DFT results

crystal & space group & case & expt. & functional & remark & result \\
\hline
Al6P2As3Sb & P3m1 & - & - & PBEsol & - & density of states within about 0.4 eV of the Fermi level 0.311 states/eV per atom \\
FeAsS & P21/c & -1.5% biaxial strain in the (001) plane & unstrained FeAsS (P21/c): band gap = 0.78 eV & HSE06 & doubtful: the k-points may have missed a band edge, or a crossing of bands & calculated smallest direct gap 1.763 eV \\
intermetallic MnCoPdNi & #25 & (010) plane strained biaxially by +1% & - & PBEsol & - & longest distance from Mn to its first shell of neighbours 2.829 Å; strain normal to the (010) plane -1.215 % \\
tantalum niobium antimonide (TaNbSb2) & #44 & - & - & PET-OMat-S (machine-learned potential) & - & formation energy -0.03 eV per atom \\
Pd4S5F3 & #44 & - & - & PBE & - & volume 20.0 Å³ per atom \\
hafnium tungsten silicide (Hf4WSi5) & #166 & external pressure of 12 GPa & - & r2SCAN & - & volume 17.0 Å³ per atom \\
indium gallium sulfide (InGaS2) & #23 & - & - & r2SCAN & - & hole mass (harmonic mean over directions) 0.534 m_e \\
In10GaPb & C2 & - & - & PET-OMAD-S (machine-learned potential) & - & shear modulus (Hill average) 4.68 GPa; Young's modulus (Hill average) 13.52 GPa; Poisson's ratio (Hill average) 0.445; longitudinal speed of sound in a polycrystal 2.479 km/s; transverse speed of sound in a polycrystal 0.778 km/s; elastic Debye temperature 89.59 K \\
intermetallic Ag2CoSn & #25 & - & - & PBE & - & volume 17.5 Å³ per atom \\
SnGeTe2 & P4/mmm & - & - & LDA & - & formation energy -0.15 eV per atom \\
Zr3CN2 & C2/m & +1.8% shear strain between [001] and [010] & - & MACE-MPA-0 (machine-learned potential) & - & energy relative to the unstrained cell 2.027 meV/atom; shear stress 2.887 GPa \\
calcium cadmium phosphide (CaCd2P2) & #164 & (0001) plane strained biaxially by -2% & unstrained CaCd2P2 (P-3m1): volume = 22.28 Å³/atom (diffraction) & PBEsol & - & volume 21.1 Å³ per atom \\
SiC & #156 & - & SiC (phase not stated): band gap = 2.3 eV (298 K, one of two polymorphs) & HSE06 & - & calculated band gap 2.68 eV \\
NbTaC2 & P4/mmm & - & - & rSCAN & - & density of states within about 0.2 eV of the Fermi level 0.324 states/eV per atom; mean Fermi velocity 8.856 10⁵ m/s \\
palladium silicide (PdSi) & #216 & external pressure of 12 GPa & PdSi (Pnma) at ambient pressure: volume = 14.65 Å³/atom (diffraction) & PBE & - & volume 18.5 Å³ per atom \\
cadmium zinc tin antimonide (CdZnSn2Sb4) & #82 & uniaxial strain ε = -1% along [100] & - & PBE & - & volume 34.3 Å³ per atom \\
TiMoSe3Te & - & sheet & - & WC & doubtful & work function 5.53 eV \\
SnSi3C4 & #38 & uniaxial strain ε = +1.6% along [100] & - & PBEsol & - & longest distance from Sn to its first shell of neighbours 2.111 Å; mean transverse strain -0.295 % \\
cubic Laves phase LuAl2 & #227 & - & density = 6.552 g/cm³ (X-ray density), a = 7.743 Å (X-ray diffraction) & r2SCAN & - & density 6.656 g/cm³; mean distance to the nearest neighbour 2.880 Å; lattice constant a 7.702 Å; mean distance from the Lu site to its 16 nearest neighbours 3.229 Å \\
CrSBr & #59 & external pressure of 6 GPa & CrSBr (orthorhombic layered van der Waals, Pmmn) at ambient pressure: saturation moment per atom = 0.9167 μB (single crystal, in a saturating field, magnetization) & r2SCAN+rVV10 & - & magnetic moment 1.00 μB per atom \\
Sn2MnO4 & Fmmm & - & - & PBEsol & - & density of states within about 0.4 eV of the Fermi level 0.123 states/eV per atom; largest spin moment on one atom 2.448 μB \\
chromium niobium oxide (CrNbO4) & #65 & - & - & HSE06 & - & largest spin moment on one atom 2.467 μB \\
Ga5ScN6 & R3 & on the lattice of Ga5AlN6 & - & PBEsol0 & - & calculated band gap 4.59 eV \\
molybdenum selenide (MoSe2) & - & sheet & - & PBEsol & - & calculated band gap 1.58 eV \\